Compound  Symmetry  experiment  Method  Result
ZnCu₃Ba₄  Pmm2  -  r²SCAN  K0 12 GPa
Pd₆VSc  P4/mmm  -  r²SCAN  net magnetization 0.00 μ_B/atom
pyrite-type palladium difluoride  -  PdF2 (tetragonal, P42/mnm): density = 5.76 g/cm³ (298 K)  r²SCAN  shear modulus 35.1 GPa; Young modulus 95.7 GPa; Poisson ratio (ν) 0.36; theoretical density 6.33 g/cm^3; bulk modulus under hydrostatic loading 117 GPa; universal anisotropy index A^U 0.54
Cu2NiTe3  P21/m  -  r²SCAN+rVV10  mean Cu Bader volume 13.0 Å3; mean Ni Bader volume 12.0 Å3; mean Te Bader volume 30.3 Å3
PbCo(SeO4)2  C2/m  -  r²SCAN+U  4p-projected electron count per Se site in the occupied bands 1.4; centroid of the occupied Se 4p PDOS (E_VBM = 0) -6.19 eV; 2p-projected electron count per O site in the occupied bands 4.9; centroid of the occupied O 2p PDOS (E_VBM = 0) -3.15 eV
Ti5MoPt2  I4/mmm  -  r²SCAN  mean Ti Bader volume 11.2 Å3; mean Mo Bader volume 24.6 Å3; mean Pt Bader volume 23.4 Å3
Na4Y3ScO8  R-3m  -  r²SCAN  ΔHf -3.04 eV atom⁻¹
DyGG garnet  -  volume = 11.65 Å³/atom (300 K, diffraction)  r²SCAN  atomic volume 11.5 Å^3/atom
Ga₄Rh₅Co  P4/mmm  -  r²SCAN  Rh–Ga nearest-neighbor distance 2.54 angstrom; Co–Rh nearest-neighbor distance 2.60 angstrom
Hf2Ni5Cu2  C2/m  -  r²SCAN  unscreened intraband plasma energy 3.60 eV; lowest principal unscreened plasma frequency 2.53 eV; lowest plasmon excitation energy 15.30 eV; plasmonic FOM (−Re ε/Im ε) at 633 nm 0.31; solar absorptivity of the opaque material 37 %; fraction of daylight transmitted by a 10-nm-thick film 22 %
Al₂CuPdLa  P4/nmm  -  r²SCAN  bulk resistivity times mean free path along the axis where the product is largest 27.5 ×10⁻¹⁶ Ω m²
Mg4RhAu2  R-3m  -  r²SCAN  bulk resistivity times mean free path along the axis where the product is largest 17.0 ×10⁻¹⁶ Ω m²
Pt₂Mg₂Sr  I4/mmm  -  r²SCAN  Drude plasma frequency 5.21 eV; Fermi-surface rms average of vF 8.16 ×10⁵ m/s; bulk resistivity × electron mean free path 15.5 ×10⁻¹⁶ Ω m²; minimum plasma energy ħω_p 4.20 eV; ħω_p (max) 6.80 eV; resistivity × MFP along the best axis 9.49 ×10⁻¹⁶ Ω m²
SnPtY  Pnma  -  r²SCAN  interband contribution to ε2 at 0.5 eV 28; interband contribution to ε2 at 0.75 eV 23; interband contribution to ε2 at 1 eV 22; interband contribution to ε2 at 1.25 eV 21; interband contribution to ε2 at 1.5 eV 17; interband contribution to ε2 at 2 eV 12
Ru2HfGa  P4/mmm  -  r²SCAN  interband contribution to ε2 at 0.5 eV 35; interband contribution to ε2 at 0.75 eV 18; interband contribution to ε2 at 1 eV 7.0; interband contribution to ε2 at 1.25 eV 7.9; interband contribution to ε2 at 1.5 eV 12; interband contribution to ε2 at 2 eV 12
Au₂PdMg₈  Immm  -  r²SCAN  volume-normalized absorption cross section of a small nanosphere in water (400–700 nm) 17 μm²/μm³; volume-normalized absorption cross section of a small nanosphere in water (700–1350 nm) 3.7 μm²/μm³
La2NiGeO6  P21/c  -  r²SCAN+U  atomic volume 11.8 Å^3/atom
La4SeS3  Cmmm  -  r²SCAN+rVV10  interband contribution to ε2 at 0.5 eV 61; interband contribution to ε2 at 0.75 eV 18; interband contribution to ε2 at 1 eV 7.6; interband contribution to ε2 at 1.25 eV 3.7; interband contribution to ε2 at 1.5 eV 2.5; interband contribution to ε2 at 2 eV 1.8
C₁₁H₁₁BF₂O₃S  P1̄  -  r²SCAN+rVV10  44 component of the elastic stiffness tensor in Voigt notation 5.3 GPa; 55 component of the elastic stiffness tensor in Voigt notation 8.9 GPa; 66 component of the elastic stiffness tensor in Voigt notation 4.0 GPa; 14 component of the elastic stiffness tensor in Voigt notation 0.2 GPa; 15 component of the elastic stiffness tensor in Voigt notation 4.9 GPa; 16 component of the elastic stiffness tensor in Voigt notation 0.2 GPa
Cd₂Cs₂O₃  P2₁/c  -  r²SCAN  energy above the hull (EAH) 16 meV per atom; cohesive energy per atom 2.95 eV atom⁻¹; theoretical density 6.17 g/cm^3
AgLuSe₂  P2₁2₁2₁  -  r²SCAN with spin–orbit coupling  valence-band spin splitting 0.00 meV; valence-band spin-splitting constant 0.14 eV Å; spin-splitting energy ΔE (CB) 0.00 meV; k-linear conduction-band spin-splitting coefficient 0.13 eV Å
Ti2Rh2In3  R-3m  -  r²SCAN  Re εr at 633 nm wavelength 2.2; imaginary permittivity ε″ at 633 nm 20
Al₄Pd₄La₃  Immm  -  r²SCAN  44 component of the elastic stiffness tensor in Voigt notation 22.1 GPa; 55 component of the elastic stiffness tensor in Voigt notation 11.3 GPa; 66 component of the elastic stiffness tensor in Voigt notation 62.7 GPa
Au₆RhMg₂  C2/m  -  r²SCAN  interband contribution to ε2 at 0.5 eV 56; interband contribution to ε2 at 0.75 eV 41; interband contribution to ε2 at 1 eV 30; interband contribution to ε2 at 1.25 eV 26; interband contribution to ε2 at 1.5 eV 21; interband contribution to ε2 at 2 eV 19